{"compound": "CoO2H", "space_group": "#166", "method": "PBEsol, harmonic", "lowest optical phonon at Γ (negative if imaginary) by PBEsol [cm⁻¹]": -333, "highest phonon at Γ without the LO shift by PBEsol [cm⁻¹]": 1300, "lowest phonon among the waves that double the cell (negative if imaginary) by PBEsol [cm⁻¹]": -508, "most imaginary phonon (negative, or 0 if there is none) by PBEsol [cm⁻¹]": -508, "top of the phonon spectrum by PBEsol [cm⁻¹]": 1627}
{"compound": "La4O2N2Se", "space_group": "R3m", "method": "PBEsol, harmonic", "lowest optical phonon at Γ (negative if imaginary) by PBEsol [cm⁻¹]": 55, "highest phonon at Γ without the LO shift by PBEsol [cm⁻¹]": 460, "lowest phonon among the waves that double the cell (negative if imaginary) by PBEsol [cm⁻¹]": 26, "most imaginary phonon (negative, or 0 if there is none) by PBEsol [cm⁻¹]": 0, "top of the phonon spectrum by PBEsol [cm⁻¹]": 506, "mean phonon frequency by PBEsol [cm⁻¹]": 219}
{"compound": "BiRbCs2Cl6", "space_group": "#148", "method": "PBEsol, harmonic", "lowest optical phonon at Γ (negative if imaginary) by PBEsol [cm⁻¹]": 37, "highest phonon at Γ without the LO shift by PBEsol [cm⁻¹]": 253, "lowest phonon among the waves that double the cell (negative if imaginary) by PBEsol [cm⁻¹]": -12, "most imaginary phonon (negative, or 0 if there is none) by PBEsol [cm⁻¹]": -12, "top of the phonon spectrum by PBEsol [cm⁻¹]": 255}
{"compound": "AlSr2SbO6", "space_group": "#148", "system": "element: Sb", "method": "PBEsol, harmonic", "lowest optical phonon at Γ (negative if imaginary) by PBEsol [cm⁻¹]": 34, "highest phonon at Γ without the LO shift by PBEsol [cm⁻¹]": 785, "lowest phonon among the waves that double the cell (negative if imaginary) by PBEsol [cm⁻¹]": 71, "most imaginary phonon (negative, or 0 if there is none) by PBEsol [cm⁻¹]": 0, "top of the phonon spectrum by PBEsol [cm⁻¹]": 787, "mean phonon frequency by PBEsol [cm⁻¹]": 336}
{"compound": "NaMnO4", "space_group": "I41/a", "system": "element: Na", "method": "PBEsol, harmonic", "lowest optical phonon at Γ (negative if imaginary) by PBEsol [cm⁻¹]": 77, "highest phonon at Γ without the LO shift by PBEsol [cm⁻¹]": 987, "lowest phonon among the waves that double the cell (negative if imaginary) by PBEsol [cm⁻¹]": 35, "most imaginary phonon (negative, or 0 if there is none) by PBEsol [cm⁻¹]": 0, "top of the phonon spectrum by PBEsol [cm⁻¹]": 996, "mean phonon frequency by PBEsol [cm⁻¹]": 372}
{"compound": "SrIrN", "space_group": "P42/mmc", "method": "PBEsol, harmonic", "lowest optical phonon at Γ (negative if imaginary) by PBEsol [cm⁻¹]": 64, "highest phonon at Γ without the LO shift by PBEsol [cm⁻¹]": 855, "lowest phonon among the waves that double the cell (negative if imaginary) by PBEsol [cm⁻¹]": 37, "most imaginary phonon (negative, or 0 if there is none) by PBEsol [cm⁻¹]": 0, "top of the phonon spectrum by PBEsol [cm⁻¹]": 919, "mean phonon frequency by PBEsol [cm⁻¹]": 274}
{"compound": "Pd2YGe2", "space_group": "#139", "system": "element: Ge", "method": "PBEsol, harmonic", "lowest optical phonon at Γ (negative if imaginary) by PBEsol [cm⁻¹]": 81, "highest phonon at Γ without the LO shift by PBEsol [cm⁻¹]": 272, "lowest phonon among the waves that double the cell (negative if imaginary) by PBEsol [cm⁻¹]": 54, "most imaginary phonon (negative, or 0 if there is none) by PBEsol [cm⁻¹]": 0, "top of the phonon spectrum by PBEsol [cm⁻¹]": 280, "mean phonon frequency by PBEsol [cm⁻¹]": 144}
{"compound": "NbSiSb", "space_group": "P4/nmm", "system": "element: Sb", "method": "PBEsol, harmonic", "lowest optical phonon at Γ (negative if imaginary) by PBEsol [cm⁻¹]": 111, "highest phonon at Γ without the LO shift by PBEsol [cm⁻¹]": 377, "lowest phonon among the waves that double the cell (negative if imaginary) by PBEsol [cm⁻¹]": 71, "most imaginary phonon (negative, or 0 if there is none) by PBEsol [cm⁻¹]": 0, "top of the phonon spectrum by PBEsol [cm⁻¹]": 403, "mean phonon frequency by PBEsol [cm⁻¹]": 223}
{"compound": "VAlO4", "space_group": "#63", "method": "PBEsol, harmonic", "lowest optical phonon at Γ (negative if imaginary) by PBEsol [cm⁻¹]": 180, "highest phonon at Γ without the LO shift by PBEsol [cm⁻¹]": 973, "lowest phonon among the waves that double the cell (negative if imaginary) by PBEsol [cm⁻¹]": 107, "most imaginary phonon (negative, or 0 if there is none) by PBEsol [cm⁻¹]": 0, "top of the phonon spectrum by PBEsol [cm⁻¹]": 1039, "mean phonon frequency by PBEsol [cm⁻¹]": 449}
{"compound": "Li2O2", "space_group": "#187", "method": "PBEsol, harmonic", "lowest optical phonon at Γ (negative if imaginary) by PBEsol [cm⁻¹]": 225, "highest phonon at Γ without the LO shift by PBEsol [cm⁻¹]": 835, "lowest phonon among the waves that double the cell (negative if imaginary) by PBEsol [cm⁻¹]": 62, "most imaginary phonon (negative, or 0 if there is none) by PBEsol [cm⁻¹]": 0, "top of the phonon spectrum by PBEsol [cm⁻¹]": 841, "mean phonon frequency by PBEsol [cm⁻¹]": 389, "expt.": "Li2O2 (P63/mmc): highest zone-centre phonon = 788 cm⁻¹ (powder, Raman)"}
{"compound": "BiLiSe2", "space_group": "#166", "method": "PBEsol, harmonic", "lowest optical phonon at Γ (negative if imaginary) by PBEsol [cm⁻¹]": 69, "highest phonon at Γ without the LO shift by PBEsol [cm⁻¹]": 230, "lowest phonon among the waves that double the cell (negative if imaginary) by PBEsol [cm⁻¹]": 32, "most imaginary phonon (negative, or 0 if there is none) by PBEsol [cm⁻¹]": 0, "highest phonon by PBEsol [cm⁻¹]": 289, "mean phonon frequency by PBEsol [cm⁻¹]": 124}
{"compound": "SnTa3H2", "space_group": "#131", "system": "element: H", "method": "PBEsol, harmonic", "lowest optical phonon at Γ (negative if imaginary) by PBEsol [cm⁻¹]": 69, "highest phonon at Γ without the LO shift by PBEsol [cm⁻¹]": 1624, "lowest phonon among the waves that double the cell (negative if imaginary) by PBEsol [cm⁻¹]": 45, "most imaginary phonon (negative, or 0 if there is none) by PBEsol [cm⁻¹]": 0, "top of the phonon spectrum by PBEsol [cm⁻¹]": 1624, "mean phonon frequency by PBEsol [cm⁻¹]": 525}
{"compound": "RaLiF3", "space_group": "#221", "method": "PBEsol, harmonic", "lowest optical phonon at Γ (negative if imaginary) by PBEsol [cm⁻¹]": 127, "highest phonon at Γ without the LO shift by PBEsol [cm⁻¹]": 339, "lowest phonon among the waves that double the cell (negative if imaginary) by PBEsol [cm⁻¹]": 55, "most imaginary phonon (negative, or 0 if there is none) by PBEsol [cm⁻¹]": 0, "top of the phonon spectrum by PBEsol [cm⁻¹]": 465, "mean phonon frequency by PBEsol [cm⁻¹]": 223}
{"compound": "BiHg3Sr", "space_group": "#107", "method": "PBEsol, harmonic", "lowest optical phonon at Γ (negative if imaginary) by PBEsol [cm⁻¹]": -16, "highest phonon at Γ without the LO shift by PBEsol [cm⁻¹]": 121, "lowest phonon among the waves that double the cell (negative if imaginary) by PBEsol [cm⁻¹]": -17, "most imaginary phonon (negative, or 0 if there is none) by PBEsol [cm⁻¹]": -17, "top of the phonon spectrum by PBEsol [cm⁻¹]": 133}
{"compound": "AuScGe", "space_group": "#186", "system": "element: Au", "method": "PBEsol, harmonic", "lowest optical phonon at Γ (negative if imaginary) by PBEsol [cm⁻¹]": 73, "highest phonon at Γ without the LO shift by PBEsol [cm⁻¹]": 256, "lowest phonon among the waves that double the cell (negative if imaginary) by PBEsol [cm⁻¹]": 51, "most imaginary phonon (negative, or 0 if there is none) by PBEsol [cm⁻¹]": 0, "top of the phonon spectrum by PBEsol [cm⁻¹]": 256, "mean phonon frequency by PBEsol [cm⁻¹]": 151}
{"compound": "RhZn", "space_group": "Pm-3m", "system": "element: Zn", "method": "PBEsol, harmonic", "lowest optical phonon at Γ (negative if imaginary) by PBEsol [cm⁻¹]": 234, "highest phonon at Γ without the LO shift by PBEsol [cm⁻¹]": 234, "lowest phonon among the waves that double the cell (negative if imaginary) by PBEsol [cm⁻¹]": 60, "most imaginary phonon (negative, or 0 if there is none) by PBEsol [cm⁻¹]": 0, "top of the phonon spectrum by PBEsol [cm⁻¹]": 261, "mean phonon frequency by PBEsol [cm⁻¹]": 171}